barite-type RbClO4 / DD-r²SCANH with spin-orbit coupling / calculated band-gap energy 11.07 eV
Pa2Pb2Ba2O11 (Amm2) / r2SCAN / E_f -2.63 eV per atom
NaPbNbTcO6 (Cm) / r2SCAN / atomic volume 12.3 A^3/atom
HfMgF6 (P4/mmm) / r²SCAN0 / magnetization M 0.00 Bohr magnetons per atom
CrCuK2F6 (Fm-3m) / r²SCAN+U / atomic volume 13.6 A^3/atom
SrSiH8 (I-4m2) / PBE / E_f -0.14 eV per atom
NbSe2Br2 (P-1) / PBE / calculated smallest valence-to-conduction band separation at the same k-point 1.09 eV
KBCl4 (I4_1/a) / PBE / ρ_calc 1.83 g/cm^3 / E_coh 3.47 eV per atom
Na2SO3 (P-3) / HSE06 / atomic volume 13.3 A^3/atom [measured: volume 13.10 Å³/atom (diffraction)]
Ga6CeK2 (R-3m) / r2SCAN / E_f -0.25 eV per atom
BiEuRb (P4/nmm) / r²SCAN+rVV10 (remark: the magnetic order is undecided) / maximum magnetic moment on an individual atom 6.93 μ_B / magnetization 0.61 T / min(E_non-FM) − E_FM 0.0 meV per magnetic atom
NbCs3O4 (Imm2) / HSE06 / calculated band-gap energy 5.01 eV
Ir3RhCo2Fe2 (P4mm) / r2SCAN (remark: the magnetic order is undecided) / maximum magnetic moment on an individual atom 3.08 μ_B / magnetization 1.21 T / magnitude of the spin polarisation of the Fermi-level density of states 19 % / min(E_non-FM) − E_FM 3 meV per magnetic atom
RbMg3Co2Tl6 (P6/mmm) / r2SCAN / maximum magnetic moment on an individual atom 1.53 μ_B / magnetization 0.00 T / magnitude of the spin polarisation of the Fermi-level density of states 0.0 % / min(E_non-FM) − E_FM -31 meV per magnetic atom
BaSi3P4S (I2_12_12_1) / r²SCAN+rVV10 / E_f -0.56 eV per atom
Ca2TeSe (R-3m) / r2SCAN / magnetization M 0.00 Bohr magnetons per atom
C8N4S8 (P-1) / r²SCAN+D4 / crystal lattice energy 150.5 kJ/mol
IrSeI (P3m1) / HSE06 / calculated band-gap energy 1.23 eV
Bi2BaO4 (C2/m) / r2SCAN / E_f -1.74 eV per atom
Bi2AgCsO4 (C2/m) / HSE06 / calculated smallest valence-to-conduction band separation at the same k-point 3.10 eV
AlBeNaP2 (P2_1/m) / HSE06 / magnetization M 0.00 Bohr magnetons per atom
MnBF6 (P2_1) / r²SCAN+U+rVV10 / ρ_calc 3.36 g/cm^3 / energy relative to competing phases 46 meV/atom
PbBiO2I (I4mm) / HSE06 / calculated band-gap energy 2.58 eV [measured: PbBiO2I (alloy, I4/mmm): band gap 2.34 eV (optical absorption)]
M'-TaLuO4 / PBEsol / E_f -3.29 eV per atom